DFT results

TiAl (I41/amd) was studied in r²SCAN (remark: doubtful: the average over energy may be far from the value at the Fermi level itself, and can even change the other way), where its electronic DOS in a window of about ±0.2 eV centered on the Fermi energy equals 0.501 states/eV per atom.

fluorite-type Ga2Au was studied in PBE+D4, where its electronic DOS in a window of about ±0.2 eV centered on the Fermi energy equals 0.310 states/eV per atom and its average vF equals 11.11 10⁵ m/s.

AuInAg2 (P4/mmm, no. 123) was studied in LDA, where its electronic DOS in a window of about ±0.2 eV centered on the Fermi energy equals 0.274 states/eV per atom and its average vF equals 12.23 10⁵ m/s.

MoTiC (R3m, no. 160) was studied in GGA-PBEsol, where its electronic DOS in a window of about ±0.2 eV centered on the Fermi energy equals 0.748 states/eV per atom and its average vF equals 2.607 10⁵ m/s.

WNb2CN2 (P3m1, no. 156) was studied in GGA-PBEsol, where its electronic DOS in a window of about ±0.2 eV centered on the Fermi energy equals 0.195 states/eV per atom, its G_VRH equals 235.0 GPa, its VRH-averaged elastic modulus E equals 577.1 GPa, its elastic tensor component C11 equals 625.8 GPa, its elastic tensor component C12 equals 237.9 GPa and its elastic tensor component C13 equals 159.7 GPa.

Within GGA-PBE, SnSb (tin antimonide) (I4mm, no. 107) is found to have an electronic DOS in a window of about ±0.2 eV centered on the Fermi energy of 0.363 states/eV per atom, an average vF of 11.83 10⁵ m/s, a direction-averaged Drude plasma frequency of 6.785 eV, an in-plane Drude plasma frequency of 8.084 eV, a c-axis Drude plasma frequency of 2.720 eV and a (ρλ)_avg over directions of 13.62 10⁻¹⁶ Ω m².

Within GGA-PBEsol, Ni2CaAs2 (I4/mmm, no. 139) (cell parameters taken from BaNi2As2) is found to have an electronic DOS in a window of about ±0.2 eV centered on the Fermi energy of 0.754 states/eV per atom.

full-Heusler Ga2RhLi was studied in LDA, where its electronic DOS in a window of about ±0.2 eV centered on the Fermi energy equals 0.365 states/eV per atom, its average vF equals 8.487 10⁵ m/s, its G_VRH equals 43.09 GPa, its VRH-averaged elastic modulus E equals 116.8 GPa, its elastic tensor component C11 equals 151.6 GPa and its elastic tensor component C12 equals 125.3 GPa.

Within GGA-PBEsol, B2 CdSc (Pm-3m, no. 221) is found to have an electronic DOS in a window of about ±0.2 eV centered on the Fermi energy of 1.042 states/eV per atom, an average vF of 3.340 10⁵ m/s, a G_VRH of 36.60 GPa, a VRH-averaged elastic modulus E of 94.73 GPa, an elastic tensor component C11 of 97.58 GPa and an elastic tensor component C12 of 66.17 GPa.

Within LDA+SOC, rock-salt hafnium carbide is found to have an electronic DOS in a window of about ±0.2 eV centered on the Fermi energy of 0.128 states/eV per atom.

Pd3Lu (Pm-3m) was studied in rev-vdW-DF2, where its electronic DOS in a window of about ±0.2 eV centered on the Fermi energy equals 0.620 states/eV per atom, its average vF equals 3.988 10⁵ m/s, its G_VRH equals 66.21 GPa, its VRH-averaged elastic modulus E equals 173.4 GPa, its elastic tensor component C11 equals 212.8 GPa and its elastic tensor component C12 equals 121.3 GPa.

Within AM05, WRu2Ta3 (P4/mmm, no. 123) is found to have an electronic DOS in a window of about ±0.2 eV centered on the Fermi energy of 0.649 states/eV per atom.

Within GGA-PBE, Ga2La (P6/mmm, no. 191) (cell parameters taken from YGa2) is found to have an electronic DOS in a window of about ±0.2 eV centered on the Fermi energy of 0.601 states/eV per atom and an average vF of 4.351 10⁵ m/s.

Within GGA-PBE, L12 ZnPt3 is found to have an electronic DOS in a window of about ±0.2 eV centered on the Fermi energy of 0.904 states/eV per atom and an average vF of 4.282 10⁵ m/s.

Al2PtLi (Fm-3m, no. 225) was studied in r²SCAN, where its electronic DOS in a window of about ±0.2 eV centered on the Fermi energy equals 0.228 states/eV per atom and its average vF equals 10.50 10⁵ m/s.

Within LDA, B2 CoAl (Pm-3m) (-1% uniaxial strain along [001]) is found to have an electronic DOS in a window of about ±0.2 eV centered on the Fermi energy of 0.414 states/eV per atom.

hcp scandium was studied in r²SCAN, where its electronic DOS in a window of about ±0.2 eV centered on the Fermi energy equals 1.808 states/eV per atom and its average vF equals 2.527 10⁵ m/s.

Measurements on unstrained Au (Fm-3m) find a plasma energy of 8.6 eV (Drude fit to optical data), a plasma energy of 9.1 eV (Drude plasma energy) and a plasma energy of 9.03 eV (by Drude fit to optical constants). Au (Fm-3m) (+2% biaxial strain in the (001) plane, other dimensions held) was studied in PW91, where its electronic DOS in a window of about ±0.2 eV centered on the Fermi energy equals 0.300 states/eV per atom, its average vF equals 13.17 10⁵ m/s, its direction-averaged Drude plasma frequency equals 8.547 eV, its in-plane Drude plasma frequency equals 8.544 eV, its c-axis Drude plasma frequency equals 8.551 eV and its (ρλ)_avg over directions equals 8.933 10⁻¹⁶ Ω m².

Measurements on Cu (Fm-3m) find a plasma energy of 8.7 eV (Drude fit with constant interband permittivity). Within AM05, Cu (copper) is found to have an electronic DOS in a window of about ±0.2 eV centered on the Fermi energy of 0.285 states/eV per atom, an average vF of 11.33 10⁵ m/s, a direction-averaged Drude plasma frequency of 9.297 eV and a (ρλ)_avg over directions of 6.494 10⁻¹⁶ Ω m².

Within GGA-PBE, B2 RuTi (biaxially strained by +0.5% in the (001) plane) is found to have an electronic DOS in a window of about ±0.2 eV centered on the Fermi energy of 0.268 states/eV per atom, an average vF of 6.363 10⁵ m/s, a total energy per atom referenced to zero strain of 1.015 meV atom⁻¹ and a mean in-plane stress σ∥ (positive = tensile) of 2.236 GPa.

NiMo (Pm-3m) was studied in LDA, where its electronic DOS in a window of about ±0.2 eV centered on the Fermi energy equals 1.545 states/eV per atom and its average vF equals 3.345 10⁵ m/s.

Within GGA-PBEsol, barium-I is found to have an electronic DOS in a window of about ±0.2 eV centered on the Fermi energy of 1.239 states/eV per atom, an average vF of 3.775 10⁵ m/s, a direction-averaged Drude plasma frequency of 3.032 eV and a (ρλ)_avg over directions of 22.72 10⁻¹⁶ Ω m².

Within MS2, AlB2-type TiB2 (P6/mmm) is found to have an electronic DOS in a window of about ±0.2 eV centered on the Fermi energy of 0.128 states/eV per atom.

TiW3Al2C2 (P3m1) was studied in r²SCAN, where its electronic DOS in a window of about ±0.2 eV centered on the Fermi energy equals 0.404 states/eV per atom, its G_VRH equals 118.7 GPa, its VRH-averaged elastic modulus E equals 297.4 GPa, its elastic tensor component C11 equals 325.2 GPa, its elastic tensor component C12 equals 83.36 GPa and its elastic tensor component C13 equals 167.7 GPa.

Within GGA-PBE, MoTaN (P3m1, no. 156) (cell parameters taken from HfMoN) is found to have an electronic DOS in a window of about ±0.2 eV centered on the Fermi energy of 0.676 states/eV per atom and an average vF of 5.033 10⁵ m/s.

B11 TiAg (P4/nmm) was studied in GGA-PBEsol, where its electronic DOS in a window of about ±0.2 eV centered on the Fermi energy equals 0.489 states/eV per atom, its direction-averaged Drude plasma frequency equals 4.305 eV, its in-plane Drude plasma frequency equals 4.671 eV, its c-axis Drude plasma frequency equals 3.459 eV, its (ρλ)_avg over directions equals 17.58 10⁻¹⁶ Ω m² and its basal-plane resistivity scaling figure of merit (ρ0λ) equals 16.52 10⁻¹⁶ Ω m².

Within rVV10, B11 AgZr (P4/nmm, no. 129) (+1.2% uniaxial strain parallel to [110]) is found to have an electronic DOS in a window of about ±0.2 eV centered on the Fermi energy of 0.594 states/eV per atom, an average vF of 4.498 10⁵ m/s, a total energy per atom referenced to zero strain of 1.191 meV atom⁻¹ and an axial stress under uniaxial loading (tensile positive) of 1.492 GPa.

As measured, Al (Fm-3m) at ambient pressure has a shear modulus of 26.1 GPa (293 K) and a Young's modulus of 70 GPa (thin rod). As measured, Al (fcc, Fm-3m) at ambient pressure has a C11 of 106.8 GPa (298 K) and a C12 of 61.9 GPa (single crystal, extrapolated to 0 K). Within GGA-PBEsol, Al (aluminum) (pressure: 10 GPa) is found to have an electronic DOS in a window of about ±0.2 eV centered on the Fermi energy of 0.351 states/eV per atom, an average vF of 14.78 10⁵ m/s, a G_VRH of 54.66 GPa, a VRH-averaged elastic modulus E of 143.1 GPa, an elastic tensor component C11 of 184.4 GPa and an elastic tensor component C12 of 94.96 GPa.

Experimentally, unstrained Na (Im-3m) has a plasma energy of 5.7 eV (Drude fit to optical data). Within GGA-PBEsol, Na (sodium) (Im-3m, no. 229) (biaxially strained by -1% in the (110) plane) is found to have an electronic DOS in a window of about ±0.2 eV centered on the Fermi energy of 0.456 states/eV per atom, an average vF of 10.72 10⁵ m/s, a direction-averaged Drude plasma frequency of 6.046 eV, a (ρλ)_avg over directions of 13.92 10⁻¹⁶ Ω m², a total energy per atom referenced to zero strain of 0.133 meV atom⁻¹ and a mean in-plane stress σ∥ (positive = tensile) of -0.112 GPa.

Within r²SCAN, rock-salt ZrC (Fm-3m) is found to have an electronic DOS in a window of about ±0.2 eV centered on the Fermi energy of 0.134 states/eV per atom, a direction-averaged Drude plasma frequency of 3.220 eV and a (ρλ)_avg over directions of 32.36 10⁻¹⁶ Ω m².

ε-titanium hydride (I4/mmm, no. 139) was studied in WC, where its electronic DOS in a window of about ±0.2 eV centered on the Fermi energy equals 0.380 states/eV per atom.

Experimentally, Pt (Fm-3m) at ambient pressure has a plasma energy of 5.15 eV (Drude fit by eye to infrared optical constants). Pt (platinum) (pressure: 1.5 GPa) was studied in r²SCAN, where its electronic DOS in a window of about ±0.2 eV centered on the Fermi energy equals 1.746 states/eV per atom, its average vF equals 4.353 10⁵ m/s, its direction-averaged Drude plasma frequency equals 8.899 eV and its (ρλ)_avg over directions equals 3.588 10⁻¹⁶ Ω m².